Calculated properties

In experiments on Cu2ZnSiTe4 (stannite, I-42m), the band gap is 1.47 eV (300 K, direct). HSE06 gives Cu2ZnSiTe4 (I-4) a theoretical min. direct gap of 1.45 eV and a theoretical band gap with SOC of 1.05 eV.
PBEsol predicts that Ba4Nb2O9 (P-62m) has a D_calc of 5.76 g cm⁻³ and an energy relative to the most stable decomposition products of 15 meV/atom.
r²SCAN predicts that Mo2Fe21C6 (Fm-3m) has an E_f of 0.14 eV atom⁻¹.
r²SCAN+rVV10 gives Ge5Te6 (P-3m1) a mean atomic volume of 27.2 Å3/atom.
r²SCAN predicts that the (110) surface of Sr2Pt4As3 (I-4m2) has a surface formation energy of 0.80 J/m2.
r²SCAN gives a (102)-oriented surface of TmHgO (P4/nmm) a surface formation energy of 0.86 J/m2.
r²SCAN gives Mg5Pd6Ag4Si16 (F-43m) a D_calc of 5.33 g cm⁻³, an energy relative to the most stable decomposition products of 141 meV/atom, a crystal binding energy relative to isolated atoms of 4.02 eV atom⁻¹ and a density of states at the Fermi level of 0.23 per eV per atom.
r²SCAN gives ordered Hf0.75Zr0.25N (P63/mmc) a net magnetic moment μ of 0.00 μB/atom.
r²SCAN+rVV10 predicts that In2Te5 (diindium pentatelluride) (C2/m) has a bulk modulus B0 of 20 GPa.
r²SCAN gives Ag2ZnGeS4 (Pc) a static k value of 9.0.
AMSET without the carriers' screening of phonons (r²SCAN's bands fitted to HSE06's, with spin-orbit coupling) predicts that Cd2TeSe (R3m) has a relative contribution of polar optical phonons to electron scattering in the pure crystal at 600 K of 98 %, a thermoelectric power factor (PF) anisotropy ratio, best/worst axis, with electron doping optimised for the best axis (AMSET, T = 600 K) of 1.0, an AMSET power factor at 600 K and optimal electron doping along the most favourable axis of 4.0 μW/(cm K²), a σ (AMSET, ne = 10¹⁹ cm⁻³, T = 600 K) of 217 S/cm and an AMSET-calculated mobility at 600 K for an electron concentration of 10¹⁹ cm⁻³ of 135 cm2/V·s.
G0W0 from r²SCAN predicts that Mg6GaGe2 (Immm) has an inelastic lifetime τ of 2 eV electrons in the G0W0 approximation of 9.9 fs, an electron IMFP at 2 eV (G0W0) of 8.5 nm, an electron IMFP at 5 eV (G0W0) of 2.7 nm, a quasihole lifetime at 2 eV from one-shot GW of 3.0 fs and a G0W0 hole inelastic mean free path at 2 eV of 1.8 nm.
r²SCAN+rVV10 predicts that InSnTe3 (R-3) (temperature: 300) has a κL,c(300 K) from DFT (r2SCAN) + phonon BTE of 0.72 W m⁻¹ K⁻¹.
r²SCAN predicts that the (211) surface of NbMn (Pm-3m) (no spin) has a workfunction of 3.66 eV.
r²SCAN gives K4BeAs2 (R-3m) a D_calc of 2.18 g cm⁻³, an energy relative to the most stable decomposition products of -57 meV/atom and a crystal binding energy relative to isolated atoms of 2.41 eV atom⁻¹.
As measured, K3Bi (P63/mmc) has a volume of 45.17 Å³/atom (diffraction). r²SCAN+rVV10 predicts that hexagonal tripotassium bismuthide (P63/mmc) has a mean atomic volume of 44.1 Å3/atom.
r²SCAN predicts that V3MoO6 (R3) has a mean atomic volume of 10.3 Å3/atom.
Boltzmann equation in r²SCAN gives wurtzite-stannite Cu2HgSiS4 a relative coherence contribution to the lattice thermal conductivity at room temperature (BTE, r2SCAN) of 10.37 %, an average frequency-normalised phonon linewidth at room temperature (Boltzmann transport, r2SCAN) of 4.11 % and an average κL at room temperature (BTE, r2SCAN) of 1.41 W m⁻¹ K⁻¹.
Boltzmann equation in r²SCAN, with Hg's mass set to 112.4 predicts that HgGeN2 (Pna21) (temperature: 300, mass of: Hg, mass: 112.4) has an average lattice thermal conductivity at room temperature (BTE, r2SCAN) with the atomic mass of one element changed of 5.53 W m⁻¹ K⁻¹, a maximum directional κL at room temperature from the r2SCAN phonon Boltzmann transport equation with one element's mass modified of 5.79 W m⁻¹ K⁻¹, a smallest principal component of the lattice thermal conductivity tensor at room temperature from the Boltzmann transport equation with r²SCAN and a modified mass for one element of 5.15 W m⁻¹ K⁻¹, a lattice thermal conductivity anisotropy κ_max/κ_min at room temperature with one element's mass changed (BTE, r2SCAN) of 1.12, an orientationally averaged lattice thermal conductivity κl at room temperature with monoisotopic elements and mass substitution on one species (Peierls–Boltzmann equation, r2SCAN) of 5.58 W m⁻¹ K⁻¹ and an average frequency-normalised phonon broadening at room temperature from Boltzmann transport in r2SCAN with a modified mass for one element of 1.51 %.
r²SCAN predicts that Zr4SiN2 (Cmcm) has a D_calc of 6.50 g cm⁻³, an energy relative to the most stable decomposition products of 67 meV/atom, a crystal binding energy relative to isolated atoms of 6.71 eV atom⁻¹ and a density of states at the Fermi level of 0.42 per eV per atom.
phonons alone in r²SCAN, at 300 K gives NaCl-type scandium monosulphide an electron mean free path λ at room temperature (r2SCAN, with any SOC correction) of 2.8 nm and a phonon contribution to the electrical resistivity at room temperature at the r2SCAN level, with any spin-orbit coupling (SOC) correction included of 31.76 uOhm cm.
r²SCAN+rVV10 predicts that RbCdScTe3 (Cmcm) has a bulk modulus B0 of 24 GPa.
r²SCAN predicts that the (101) surface of HgAl2Te4 (I-4) has a surface formation energy of 0.34 J/m2.
r²SCAN gives Y3Mg5 (Cmmm) a λ × mean-squared phonon energy from r2SCAN (SOC correction included, if any) of 88 meV² and a r2SCAN logarithmically averaged phonon energy ħω_log, with the spin-orbit coupling correction if any of 13.3 meV.
r²SCAN gives CaHg2Bi (I4/mmm) a mean atomic volume of 26.8 Å3/atom.
PBEsol, with HSE06's band energies predicts that defect chalcopyrite cadmium selenogallate has an acoustic-phonon resistivity share ρac/ρ for electrons (nearest 5%) of 0.00 %, a momentum relaxation time τm of electrons of 51 fs, an electron mobility along the highest-mobility axis (full matrix elements) of 530 cm2/V·s, a magnitude of the Seebeck coefficient at an electron concentration of 10¹⁸ cm⁻³ in that model of 250 μV K⁻¹, a HSE06 electron DOS effective mass of 0.17 m0 and an in-plane (basal) mobility of electrons in a uniaxial crystal of 530 cm2/V·s.
Experimentally, WO3 (P4/nmm) has a volume of 13.83 Å³/atom (diffraction). r²SCAN gives WO3 (P21/c) a mean atomic volume of 13.3 Å3/atom.
r²SCAN+rVV10 predicts that Li3Sn4Se8 (R-3m) has an elastic shear modulus of 27 GPa and a Young modulus of 65 GPa.
Boltzmann equation in the hybrid HSE06 predicts that CuMgInTe3 (Cm) has a relative coherence contribution to the lattice thermal conductivity at room temperature (BTE, HSE06) of 1.00 %, an anisotropy factor κ_lat(max)/κ_lat(min) at room temperature from the BTE with the HSE06 hybrid functional of 1.44, a HSE06 Boltzmann-transport lattice thermal conductivity κl along the poorest-conducting direction at room temperature of 4.80 W m⁻¹ K⁻¹, a phonon ⟨Γ/ω⟩ at room temperature (HSE06, BTE) of 1.60 % and a directionally averaged HSE06 κL at room temperature of 5.7 W m⁻¹ K⁻¹.
r²SCAN predicts that aluminate sodalite Sr4Al6O12Se has a D_calc of 3.21 g cm⁻³, an energy relative to the most stable decomposition products of 2 meV/atom and a crystal binding energy relative to isolated atoms of 6.08 eV atom⁻¹.
r²SCAN gives Y2PdSb2 (P63mc) an elastic shear modulus of 40 GPa and a Young modulus of 103 GPa.
DD-r²SCANH with spin-orbit coupling predicts that wurtzite-stannite Cu2MgSiS4 has a DD-r2SCANH minimum direct gap minus fundamental gap of 0.00 eV.